Simulation summary

Within GGA-PBEsol, Li4MgZnCd2As4 [I-42m] is found to have a hole effective mass (harmonic mean over directions) of 0.118 m_e, a modulus of rigidity (Hill average) of 35.84 GPa, a Hill-averaged Young's modulus of 87.84 GPa, a frequency of the highest optical mode at Γ in the computed cell of 353.4 1/cm, a mixing energy relative to Li2MgCdAs2 and Li2ZnCdAs2 in the P-4m2 structure of 1.869 meV per atom and a Poisson's ratio (Hill) of 0.226.
Within GGA-PBEsol, Sn substituting for As (site 1 of 4) in In5GaAs4Sb2 [P3m1] (1 in 12) is found to have an energy of substitution of 1.1 eV.
A neutral Si self-interstitial in hexagonal Ni2ScSi [P63/mmc] (32-atom simulation cell) was studied in r²SCAN, where its near-Fermi-level density of states (DOS, window half-width ≈ 0.4 eV) equals 0.462 states/eV per atom.
A Ga-for-Pt substitution in cubic Pt3Co [Pm-3m] (8.33% Ga-doped) was studied in GGA-PBEsol, where its a equals 3.824 Å, its average bond length at the dopant site (12 nearest neighbors) equals 2.696 Å and its ΔV/V (per-atom volumes) equals -0.571 %.
The (11-20) surface of Ta4CN3 [P-6m2] (4.4 Å film) was studied in HSE, where its calculated band gap equals 0.0 eV.
rhombohedral CoCuS2 [R-3m] was studied in MACE-MPA-0 (machine-learned potential), where its volume per atom equals 16 Å3/atom.
In the lab, undoped In2Ba3O6 (tetragonal, I4/mmm) shows a band gap of 2.8 eV (powder). A Sr-for-Ba substitution (22-fold site) in tetragonal In2Ba3O6 [I4/mmm] (substituted fraction x = 1/9) was studied in HSE, where its calculated largest spacing between adjacent energy levels near the Fermi level equals 2.139 eV and its calculated highest occupied to lowest unoccupied eigenvalue gap equals 2.139 eV.
Within r2SCAN+SOC, orthorhombic Cu4La2As2P [C2221] (remark: doubtful: it includes the strain energy of another functional's geometry) is found to have a mixing energy relative to La2Cu4P3 and La2Cu4As3 in the I-4m2 structure of 14.70 meV per atom.
A slab model of the (100) surface of GaZnCuIr (slab thickness of about 10 Å) was studied in HSE, where its E_vac − E_F equals 4.5 eV.
Within SevenNet-l3i5 (machine-learned potential), the (100) tetragonal Ga2InAs2Sb surface [I-4m2] (8.4 Å thick film) is found to have an E_surf of 0.4 J/m^2.
rhombohedral BiV5Zr6C2 [R3m] (two solute atoms far from each other) was studied in HSE, where its near-Fermi-level density of states (DOS, window half-width ≈ 0.4 eV) equals 0.824 states/eV per atom.
Within r2SCAN+D3(BJ)-ATM, the (010) monoclinic Ag2SiTe3 surface [Cc] (19.9 Å thick film) is found to have an ionization potential of 5.2 eV.